Compound & Space group & Method & Result & experiment \\
\hline
BaAgInTe$_3$ (barium silver indium telluride) & P2$_1$/m & r2SCAN+rVV10 & In 5p electron count per atom (filled states) 1.8; Te 5s electron count per atom (filled states) 1.8; VBM-referenced center of mass of the occupied Te 5s partial DOS -10.79 eV; Te 5p electron count per atom (filled states) 4.8; VBM-referenced center of mass of the occupied Te 5p partial DOS -2.17 eV & - \\
HfTi$_3$C$_2$ (hafnium titanium carbide) & P-3m1 & DFT-r2SCAN & formation enthalpy -0.69 eV per atom & - \\
BaPd$_3$Ge (barium palladium germanide) & Imma & DFT-r2SCAN & C$_{44}$ 29.5 GPa; C$_{55}$ 45.8 GPa; C$_{66}$ 22.8 GPa & - \\
Rb2TaI2Br4 & Fmmm & r2SCAN+rVV10 & average volume per atom 35.2 Å3/atom & - \\
HfTiAu$_6$ intermetallic & Pmm2 & DFT-r2SCAN & Hf 5d electron count per atom (filled states) 3.1; band center ε_5d − E$_F$ of occupied Hf states -3.42 eV; Ti 3d electron count per atom (filled states) 2.9; band center ε_3d − E$_F$ of occupied Ti states -2.07 eV; Au 5d electron count per atom (filled states) 9.6; band center ε_5d − E$_F$ of occupied Au states -5.10 eV & - \\
Y2MgAl & Fm-3m & DFT-r2SCAN & reflectance at 450 nm 56 %; reflectance at 550 nm 56 %; reflectance at 633 nm 57 %; reflectance at 650 nm 56 % & - \\
Fe$_4$CoSiB$_2$ & I4/mcm & DFT-r2SCAN & magnetization M 1.26 μ_B/atom & Fe4CoSiB2 (alloy, tetragonal Cr5B3 type, I4/mcm): saturation moment per atom = 0.905 μB (5 K, SQUID magnetometry) \\
V$_3$MoSe$_8$ (vanadium molybdenum selenide) & Pm & r2SCAN+rVV10 & average volume per atom 20.4 Å3/atom & - \\
Sc$_3$WO$_7$ (scandium tungsten oxide) & C222$_1$ & r2SCAN+U & electron effective mass m* 1.50 m_0 & - \\
C$_{20}$H$_{32}$O$_6$ & C2 & r2SCAN+rVV10 & C 2p electron count per atom (filled states) 2.8; VBM-referenced center of mass of the occupied C 2p partial DOS -4.78 eV; H 1s electron count per atom (filled states) 0.7; VBM-referenced center of mass of the occupied H 1s partial DOS -4.90 eV; O 2p electron count per atom (filled states) 4.4; VBM-referenced center of mass of the occupied O 2p partial DOS -3.69 eV & - \\
La$_3$Au$_2$In$_4$ intermetallic & C2/m & DFT-r2SCAN & DOS(E$_F$) (with SOC) 0.58 per eV per atom & - \\
Cs$_2$NbCl$_4$F$_2$ & C2/m & r2SCAN+rVV10 & magnetization M 0.00 μ_B/atom & - \\
BaSrAg$_2$S$_2$F$_2$ & P4mm & r2SCAN shifted to the HSE06 gap & real part of the refractive index at 589 nm with the electric field perpendicular to c 2.35; n (E ∥ c, λ = 589 nm) 2.29 & - \\
AuTe2Cl & Cmcm & r2SCAN+rVV10 & CIE 1976 lightness 76; redness (a*) -3; b* value 4; C* 5 & - \\
CeNi$_3$ intermetallic & P6$_3$/mmc & DFT-r2SCAN & real part of the relative permittivity at 633 nm -4.4; imaginary permittivity ε″ at 633 nm 31 & - \\
Ca3Zn4Al2 & C2/m & DFT-r2SCAN & average net Bader charge per Ca atom 1.35 e; average net Bader charge per Zn atom -1.05 e; average net Bader charge per Al atom 0.07 e & - \\